Computed values

cubic perovskite BiKO₃ by MACE-MPA-0 (machine-learned potential) => volume per atom 16.0 Å³ per atom
Cd2SeTe (P3m1) by SevenNet-0 (machine-learned potential) => volume per atom 33.1 Å³ per atom
AlBP₂ (R3m, No. 160) by PBEsol => volume per atom 15.9 Å³ per atom
ordered Al₀.₅In₀.₅N (P4̄m2, No. 115) by r2SCAN => volume per atom 12.8 Å³ per atom
Ca4Bi2O (I4/mmm) by PBEsol => volume per atom 25.8 Å³ per atom
ordered AlAs₀.₂₅P₀.₇₅ (P4̄3m, No. 215) by PET-OMat-S (machine-learned potential) => volume per atom 21.5 Å³ per atom
Al₂CoCu (Pmn2₁, No. 31) by PET-OMat-S (machine-learned potential) => volume per atom 12.6 Å³ per atom
B4N3P (P3m1) by PET-MAD-S 1.6 (machine-learned potential) => volume per atom 7.1 Å³ per atom
cubic F₆GeRb₂ (Fm3̄m, No. 225) by SevenNet-0 (machine-learned potential) => volume per atom 18.6 Å³ per atom [measured: F6GeRb2 (P63mc): volume 16.35 Å³/atom (diffraction)]
Li4SiGe3O10 (P1) by SevenNet-0+D3(BJ) (machine-learned potential) => volume per atom 12.3 Å³ per atom
ordered ZnTe₀.₂₅S₀.₇₅ (P4̄3m, No. 215) by Stillinger-Weber (force field) => volume per atom 22.1 Å³ per atom
NbTaC2 (P4/mmm) by PBEsol => volume per atom 11.0 Å³ per atom
BiSbSeTe2 (Cm) by PBEsol => volume per atom 30.8 Å³ per atom
ordered ZnS₀.₂₅Se₀.₂₅Te₀.₅ (Pm, No. 6) by AM05 => volume per atom 25.1 Å³ per atom
AlAs₂Ga₂Sb (I4̄m2, No. 119) by PET-OMAD-S (machine-learned potential) => volume per atom 24.6 Å³ per atom
Hf₂O₉Pb₃Zr (Cm, No. 8) by PBE => volume per atom 14.8 Å³ per atom